DFT results

Task: estimate the HSE06 hybrid DFT result for Pb₂O₃ (001) [P2₁/c] (d_slab = 14.4 Å).
Answer: surface energy γ 0.6 J m-2

Task: estimate the DFT (PBEsol) result for UV2O6 [P-31m].
Answer: cell parameter a 4.927 Å and unit cell dimension c 4.807 Å
In experiments on it, a = 4.986, c = 4.755 Å (diffraction).

Q: What does DFT (PBEsol) give for Ta₂MnCo [P4/mmm]?
A: The N(E) within ~0.4 eV of E_F is 0.780 states/eV per atom, the spin polarization near the Fermi level is 4.89 % and the max. atomic spin moment m_s is 1.246 μB.

Q: What does DFT (PBEsol) give for Sb_{Si} in Zn₂GeSi₂O₈ [C2/m] (16.7% Sb substitution)?
A: The calculated width of the largest electronic gap close to E_F is 1.403 eV and the calculated HOMO-LUMO gap is 0.000 eV.

Q: What does WC give for Ba₆ScPbO₂ [Fm-3m]?
A: The calculated bandgap energy is 0.0 eV.

Task: estimate the HSE06 hybrid DFT result for Ag substituting for Sc in thortveitite-type Sc2Ge2O7 [C2/m] (25% Ag).
Answer: calculated width of the largest electronic gap close to E_F 3.215 eV and calculated HOMO-LUMO gap 1.470 eV

Task: estimate the DFT (PBEsol) result for AlBNP (11-20) [P3m1] (d_slab = 6.3 Å).
Answer: ionization potential 5.3 eV

Q: What does r2SCAN meta-GGA give for La₄Ag₃AuSi₄ [Imm2] (remark: doubtful: the cell and its end members may not have kept one structure)?
A: The mixing enthalpy with respect to P63/mmc LaAuSi and P63/mmc LaAgSi is 2.695 meV per atom.

Task: estimate the MS-PBEl result for Zr₄PtAg (110) [P4/mmm] (d_slab = 9.4 Å) (remark: doubtful: it includes the strain energy of another functional's geometry).
Answer: surface energy γ 1.7 J m-2

Task: estimate the r2SCAN+rVV10 result for Ge2Bi2S5 [P-3m1].
Answer: cell parameter a 3.924 Å, unit cell dimension c 15.66 Å, mass density 5.752 g cm⁻³, mean nearest-neighbour distance 2.712 Å and average spacing between adjacent layers 15.66 Å

Q: What does HISS give for As_{Si} in SrIrSi [P2₁3] (site fraction 1/8)?
A: The N(E) within ~0.4 eV of E_F is 0.455 states/eV per atom.

Q: What does r2SCAN meta-GGA give for HfAgCu [P4/mmm]?
A: The N(E) within ~0.4 eV of E_F is 0.456 states/eV per atom.

Q: What does r2SCAN meta-GGA give for S substituting for Se (3-fold site) in a sheet of HfSe3 (1 in 48)?
A: The substitutional energy is -0.2 eV.

Q: What does DFT (PBEsol) give for InAlBP₃ (110) [Pmn2₁] (d_slab = 10.5 Å)?
A: The E_vac − E_CBM is 4.4 eV.

Q: What does r2SCAN+D3(BJ)-ATM give for a neutral Mo-on-Al antisite in Mo6PtAl [P-4m2] (32-atom cell)?
A: The N(E) within ~0.4 eV of E_F is 0.714 states/eV per atom.

Q: What does r2SCAN meta-GGA give for vanadium on a lattice site in Pd (site fraction 1/27)?
A: The N(E) within ~0.4 eV of E_F is 1.460 states/eV per atom.

Task: estimate the DFT (PBEsol) result for VCoSi (11-20) [R-3m] (d_slab = 7.5 Å).
Answer: surface energy γ 2.2 J m-2

Q: What does HISS give for the (010) surface of GaAlPSb [Cm] (6.1 Å film)?
A: The E_vac − E_CBM is 4.3 eV.

Task: estimate the r2SCAN+SOC result for V₃Pd₄ [P6/mmm].
Answer: N(E) within ~0.4 eV of E_F 0.869 states/eV per atom

Task: estimate the r2SCAN+D3(BJ)-ATM result for Ba₂Zn₂O₂SeTe (11-20) [P3m1] (d_slab = 8.4 Å).
Answer: surface energy γ 0.5 J m-2

Task: estimate the EAM (force field) result for Ti₂PtCuAl₂ [P-6m2].
Answer: softest optical mode frequency at q = 0 (negative if unstable) -50.83 cm^-1

Task: estimate the DFT (PBEsol) result for WNi₆Ga [P4/mmm].
Answer: N(E) within ~0.4 eV of E_F 0.728 states/eV per atom

Task: estimate the optB88-vdW result for LiPF₆ (110) [Fm-3m] (d_slab = 12.9 Å).
Answer: ionization potential 9.5 eV

Q: What does HSE06 hybrid DFT give for Cd_{Bi} (site 1 of 3) in AgBi₃S₅ [C2/m] (site fraction 1/18) (remark: doubtful: a missing or small moment may come from starting with too little spin, or none)?
A: The calculated HOMO-LUMO gap is 0.000 eV.

Q: What does HSE06 hybrid DFT give for FeCo₅ (110) [P4/mmm] (d_slab = 6.9 Å) (remark: doubtful: the cells may be in different spin or electronic states, so their differences needn't come from the stated change)?
A: The net magnetization is 2.1 μB per atom.

Task: estimate the HSE06 hybrid DFT result for BaIn₂Te₄ (100) [P4/nbm] (d_slab = 12.7 Å).
Answer: calculated bandgap energy 1.9 eV

Q: What does r2SCAN+rVV10 give for Sc₃Pd₂Ni (10-10) [P-3m1] (d_slab = 3.9 Å)?
A: The surface energy γ is 1.7 J m-2.

Q: What does DFT (PBEsol) give for Sc_{Zr} in PbZrO₃ [Imma] (site fraction 1/6)?
A: The substitutional energy is 1.9 eV.

Task: estimate the HSE06 hybrid DFT result for Nb_{Cd} in stannite Cu₂CdSnS₄ [I-42m] (site fraction 1/4) (remark: doubtful: it includes the strain energy of another functional's geometry).
Answer: substitutional energy 1.2 eV

Task: estimate the HSE06 hybrid DFT result for Pb_{In} (5-fold site) in Mg₃In₂O₆ [R3m] (site fraction 1/6) (remark: doubtful: the cells may differ in a second way, such as a distortion that only some of them made, so their differences needn't come from the stated change).
Answer: calculated width of the largest electronic gap close to E_F 1.447 eV, M_tot per cell 0.500 μB and max. atomic spin moment m_s 0.117 μB

Task: estimate the r2SCAN+SOC result for TiRh₄Zn₂Al [P4/mmm].
Answer: N(E) within ~0.4 eV of E_F 0.240 states/eV per atom

Q: What does HSE06 hybrid DFT give for BaGeO₃ [P2₁2₁2₁]?
A: The volume per atom is 17 A^3/atom.